Computed values

Sr3Bi2Se6 in R-3m, uniaxial strain ∥ [1-100]: -0.5% by rVV10 => lowest zone-center optical phonon frequency (negative if imaginary) 24.00 cm-1
wolframite-type MgMoO4, -2.4% equibiaxial strain in (001) by r²SCAN => lowest zone-center optical phonon frequency (negative if imaginary) 113.4 cm-1, direction-averaged optical dielectric constant 4.609, direction-averaged n(0) 2.147; vs measured: unstrained MgMoO4 (C2/m): refractive index = 1.82 (powder, at 589 nm, least principal value, grain immersion in white light)
Al2B3As3Sb2 in Imm2, pressure: 4 GPa by MACE-MPA-0 (machine-learned potential) (remark: doubtful: it relaxed to a cell whose proportions differ from the given one's by over 8%) => lowest zone-center optical phonon frequency (negative if imaginary) 39.41 cm-1
Zn5CdS2Se4 in P1 by r²SCAN => lowest zone-center optical phonon frequency (negative if imaginary) 52.49 cm-1
TiReSSe3 in P3m1 by r2SCAN+rVV10 => lowest zone-center optical phonon frequency (negative if imaginary) 29.87 cm-1
MgCr2SnO6 in R3, at the lattice parameters of MnCr2SnO6 by GGA-PBEsol => lowest zone-center optical phonon frequency (negative if imaginary) 187.2 cm-1
HfTiMoAu in P4mm by GGA-PBEsol => lowest zone-center optical phonon frequency (negative if imaginary) 97.28 cm-1
SnCl2 in C2/m, +2.4% biaxial strain in the (100) plane, other dimensions held by r2SCAN+rVV10 => lowest zone-center optical phonon frequency (negative if imaginary) -69.59 cm-1